Calculated properties

Formula & Space group & Theory & Incompressibility [GPa] & experimental value \\
\hline
hübnerite (manganese tungstate) & - & r2SCAN+rVV10 & 145 & bulk modulus = 131 GPa (single crystal, high-pressure single-crystal diffraction of Macavei and Schulz) \\
germanium monosulfide & Cmc2_1, No. 36 & r2SCAN+rVV10 & 28 & GeS (alpha-SnS type, Pnma): bulk modulus = 40.7 GPa \\
ScSnTh & I4/mmm, No. 139 & DFT (PBEsol) & 81 & - \\
AgGaMg2Se4 & Pmn2_1, No. 31 & r2SCAN meta-GGA & 52 & - \\
Al3C3Lu & P6_3/mmc, No. 194 & r2SCAN meta-GGA & 173 & - \\
ZrSiSe & P4/nmm & r2SCAN meta-GGA & 81 & bulk modulus = 80 GPa (tetragonal P4/nmm, 298 K, Birch-Murnaghan fit, B0' = 16, high-pressure synchrotron XRD) \\
lithium orthoplumbate & Cmcm, No. 63 & r2SCAN meta-GGA & 73 & - \\
BiPtSe & P2_13, No. 198 & r2SCAN+rVV10 & 106 & - \\